Calculated properties

La₂SnSb [#63]; r2SCAN; surface energy of the most stable facet and termination: 0.56 J/m^2
triiron tetraselenide [#12]; r2SCAN; atomic volume: 20.6 Å³ per atom; vs observed: volume = 17.70 Å³/atom (diffraction)
ZrGeSb [#129], (001) surface; r2SCAN; H₂O adsorption energy ΔE_ads in the molecular state from r2SCAN: -0.24 eV
Co₃Ni [#194], (0001) surface; r2SCAN (remark: on (0001), O next to Co, H to Co and Ni); energy barrier for H₂O dissociation from the molecularly adsorbed state (r²SCAN): 0.82 eV; r2SCAN E_act for surface dissociation of H₂O (gas-phase initial state): 0.48 eV; r2SCAN dissociative adsorption energy of H₂O (adjacent fragments): -0.93 eV; r2SCAN saddle-point energy for H₂O dissociation: 0.483 eV